Compound  Space group  System  experiment  Functional  Remark  Average volume per atom [A^3/atom]
tetragonal TiCuPt2  P4/mmm, #123  P = 16 GPa  -  EAM (force field)  doubtful: it relaxed to a cell whose proportions differ from the given one's by over 8%  13.5
rhombohedral ordered In0.5Ga0.5Te  R3m, #160  -  -  PBE+D3(BJ)  -  32.5
tetragonal GeF2 (germanium difluoride)  P42/mnm, #136  -  GeF2 (P212121): volume 16.73 Å³/atom (diffraction)  rev-vdW-DF2  -  15.8
TiNbMoSi6  P2  -  -  PET-MAD-S 1.6 (machine-learned potential)  -  13.8
tetragonal ordered Hg0.5Zn0.5Te  P-4m2, #115  biaxially strained by -3% in the (110) plane  -  GGA-PBE  -  32.2
tetragonal AlScYN3  I4mm, #107  P = 6 GPa  -  CHGNet 0.3.0+D3(BJ) (machine-learned potential)  -  11.3
tetragonal Ni7Pt5Fe4  P-4m2, #115  -  -  EAM (force field)  -  11.9
zinc-blende boron phosphide  -  biaxially strained by +1.5% in the (001) plane  unstrained BP (F-43m): volume 11.77 Å³/atom (diffraction)  GFN1-xTB (tight binding)  -  12.2
hexagonal MoTiN2  P-6m2, #187  biaxially strained by -1% in the (10-10) plane  -  GGA-PBE  -  9.8
Ge4Si5C5  Cm  -2.4% uniaxial strain along [100]  -  PET-OMat-S (machine-learned potential)  -  13.8
rhombohedral PtRh  R-3m, #166  -  -  vdW-DF-C09  -  14.4
NbTi3Si2Ge2  Pmm2  +1.6% biaxial strain in the (001) plane  -  GGA-PBEsol  -  15.7
tetragonal ScNbO4 (scandium niobate)  I-4m2, #119  -  -  MACE-MPA-0 (machine-learned potential)  -  13.7
tetragonal CuInSe2 (copper indium diselenide)  I41/amd, #141  -  CuInSe2 (I-42d): volume 24.29 Å³/atom (diffraction)  r²SCAN  -  20.5
Al2O3  Pbcn  -  Al2O3 (R-3c): volume 8.53 Å³/atom (diffraction)  LDA  -  8.1
rhombohedral SnNi2Sc2S  R3m, #160  biaxially strained by -1% in the (0001) plane  -  PET-OMat-S (machine-learned potential)  -  17.3